LaOH in Fddd (at 9 GPa) was studied in PET-OMAD-S (machine-learned potential), where its average volume per atom equals 15.8 Å3/atom.
ZrTaN2 in P-3m1 was studied in MACE-MPA-0 (machine-learned potential), where its average volume per atom equals 11.6 Å3/atom.
triclinic Sn3Si2GeO12 in #1 was studied in SevenNet-0 (machine-learned potential), where its average volume per atom equals 16.1 Å3/atom.
Within r2SCAN meta-GGA, Hf2Ti2AlN3 in P63/mmc (-2% biaxial strain in the (0001) plane) is found to have an average volume per atom of 12.2 Å3/atom.
Within PET-OMat-S+D3(BJ) (machine-learned potential), monoclinic Sb6S2Se3Te4 in #8 is found to have an average volume per atom of 28.2 Å3/atom.
Within DFT (PBEsol), Pt2Ge in P63/mmc is found to have an average volume per atom of 15.2 Å3/atom.
Within MACE-MPA-0 (machine-learned potential), rhombohedral CaAl2ZrO6 in #155 is found to have an average volume per atom of 10.1 Å3/atom.
NaTl-type lithium aluminide (-2% biaxial strain in the (111) plane) was studied in r2SCAN meta-GGA, where its average volume per atom equals 15.5 Å3/atom.
Within PET-OMat-S (machine-learned potential), rhombohedral InFe3O6 in #146 (-1.5% biaxial strain in the (0001) plane) is found to have an average volume per atom of 11.0 Å3/atom.
trigonal HfZrS3Se in #156 (+2% uniaxial strain along [0001]) was studied in r2SCAN+rVV10, where its average volume per atom equals 23.7 Å3/atom.
Sc2GaN3 in Immm was studied in DFT (PBE), where its average volume per atom equals 11.0 Å3/atom.
orthorhombic TaTi2Co6 in #21 was studied in MACE-MPA-0 (machine-learned potential), where its average volume per atom equals 12.6 Å3/atom.
HfGe in Fm-3m was studied in r2SCAN meta-GGA, where its average volume per atom equals 19.8 Å3/atom.
Within PET-OMAD-S (machine-learned potential), tetragonal NbP (niobium monophosphide) in #109 (-2% uniaxial strain along [110]) is found to have an average volume per atom of 15.4 Å3/atom.
tetragonal Nb4TiN5 in #139 (+0.5% biaxial strain in the (100) plane) was studied in SevenNet-l3i5 (machine-learned potential), where its average volume per atom equals 10.9 Å3/atom.
Pb in Fm-3m (at 1 GPa) was studied in PET-OMAD-S (machine-learned potential), where its average volume per atom equals 29.3 Å3/atom. When Pb (Fm-3m) at ambient pressure is measured, the volume is 30.32 Å³/atom (diffraction).
monoclinic Cd3MgSn2O8 in #6 (+1% biaxial strain in the (100) plane) was studied in SevenNet-l3i5 (machine-learned potential), where its average volume per atom equals 12.9 Å3/atom.
AlBN2 in Pmc21 (+2% uniaxial strain along [100]) was studied in r2SCAN meta-GGA, where its average volume per atom equals 8.2 Å3/atom.
rhombohedral GeSi3C6 in #160 was studied in rev-vdW-DF2, where its average volume per atom equals 10.2 Å3/atom.
tetragonal CoTa2O6 (cobalt(II) tantalate) in #136 was studied in MACE-MPA-0 (machine-learned potential), where its average volume per atom equals 11.8 Å3/atom. Experiment gives CoTa2O6 (P42/mnm) a volume of 11.43 Å³/atom (diffraction).
Within SevenNet-l3i5 (machine-learned potential), NiCuAl3 in P-3m1 is found to have an average volume per atom of 14.4 Å3/atom.
Within PET-OMat-S (machine-learned potential), monoclinic CdMnSe2 in #12 is found to have an average volume per atom of 22.1 Å3/atom.
Within MACE-MPA-0+D3(BJ) (machine-learned potential), hexagonal Ga2SeS in #187 is found to have an average volume per atom of 23.5 Å3/atom.
Within RPBE, Pd (palladium) is found to have an average volume per atom of 15.7 Å3/atom. In experiments on it, the volume is 14.71 Å³/atom (diffraction).